Computed values

When ZrIn2Zn in I4/mmm, #139 is calculated with SCAN+rVV10, the heat of formation is -0.29 eV per atom.
When B4PAs2Sb in R3m, #160 (-0.5% (11-20) biaxial strain) is calculated with HSE06, the computed electronic band gap is 1.08 eV.
We ran PBEsol on LaBiO2Te in I4mm, #107 (remark: doubtful) and found that its low-frequency dielectric constant is 58.2.
When WC-type HfS in P-6m2, #187 (-2.4% (11-20) biaxial strain) is calculated with r2SCAN, the computed electronic band gap is 0.00 eV.
When CsNCO in R3m, #160 is calculated with vdW-DF2, the elastic stiffness coefficient c11 is 16.60 GPa, the elastic stiffness coefficient c12 is 11.31 GPa, the elastic stiffness coefficient c13 is 14.84 GPa, the elastic stiffness coefficient c33 is 29.58 GPa and the elastic stiffness coefficient c44 is -0.20 GPa.
We ran Stillinger-Weber (force field) on Cd3HgZn2Se6 in P1 and found that its compression modulus is 57 GPa.
When Cd3Hg2ZnS6 in P3m1, #156 is calculated with HSE06 (remark: without LO-TO splitting), the highest optical phonon frequency at Γ is 321 cm^-1.
We ran PBEsol on moganite (SiO2) in C2/c and found that its heat of formation is -2.85 eV per atom. In the lab, SiO2 (alpha quartz, P3121) shows a formation enthalpy of -910.94 kJ/mol.
We ran B1WC on CsZnInCl6 in P312 and found that its computed electronic band gap is 5.06 eV.
When SrZnGa2Sn in Imm2, #44 is calculated with r2SCAN, the heat of formation is -0.41 eV per atom.
We ran r2SCAN on Mn2AlIn in P4/mmm and found that its DOS within ~0.4 eV of EF is 0.576 states/eV per atom, its spin polarisation near the Fermi level is -45.73 %, its highest Γ-point phonon frequency of the simulation cell is 289.0 cm^-1, its largest local magnetic moment (spin contribution) is 3.631 Bohr magnetons and its mixing energy relative to MnAl and MnIn in the P4/mmm structure is 70.11 meV atom⁻¹.
We ran PBEsol on ScMo5 in Cmmm, #65 and found that its polycrystalline P-wave velocity is 6.186 km/s, its polycrystalline shear wave velocity is 3.280 km/s and its ΘD (elastic) is 434.8 K.
We ran PBEsol on NbAs2 in C2/m (+1.5% biaxial strain in the (001) plane, other dimensions held) (remark: without LO-TO splitting) and found that its highest optical phonon frequency at Γ is 280 cm^-1. Experiment gives unstrained NbAs2 (monoclinic, C2/m) a highest zone-centre phonon of 300 cm⁻¹ (single crystal, 10 K, polarized Raman scattering).
When Ba3TiSn2O9 in P-3m1, #164 is calculated with PET-MAD-S 1.6 (machine-learned potential) (remark: without LO-TO splitting), the highest optical phonon frequency at Γ is 746 cm^-1.
We ran SevenNet-0 (machine-learned potential) on Al2ZnGeO6 in R3 and found that its heat of formation is -2.30 eV per atom.
We ran MS-B86bl on Cd3S2Se in Immm (at 1 GPa) and found that its average volume per atom is 21.3 Å³ per atom.
We ran PBEsol on Nb2Ir3 in Immm, #71 (remark: without LO-TO splitting) and found that its highest optical phonon frequency at Γ is 238 cm^-1.
We ran LAK on ordered Cd0.75Zn0.25S0.5Te0.5 in P3m1, #156 (pressurized to 4.5 GPa) and found that its computed electronic band gap is 0.83 eV.
We ran r2SCAN+rVV10 on NbNiCo4 in F-43m, #216 and found that its computed electronic band gap is 0.00 eV.
When TiTaMo2 in Pmmm, #47 is calculated with SevenNet-l3i5 (machine-learned potential), the average volume per atom is 16.5 Å³ per atom.
When FePt in Pmma, #51 is calculated with r2SCAN, the magnetization M is 0.00 μB per atom. When FePt (L1_0, P4/mmm) is measured, the saturation moment per atom is 1.7 μB (approximate value, magnetometry).
When ferroelectric orthorhombic ZrO2 is calculated with MN12-SX, the computed electronic band gap is 5.75 eV. Experiment gives ZrO2 (phase not stated) a band gap of 5.8 eV.
We ran MS0 on MgCu in Cmcm, #63 and found that its average volume per atom is 15.7 Å³ per atom.
When Ti3Sb in Pm-3m, #221 is calculated with PBEsol, the DOS within ~0.2 eV of EF is 1.467 states/eV per atom, the ⟨vF⟩ is 2.249 10⁵ m/s, the Drude plasma energy ħω_p averaged over directions is 3.895 eV and the mean ρ0 × λ over crystal directions is 9.489 10⁻¹⁶ Ω m².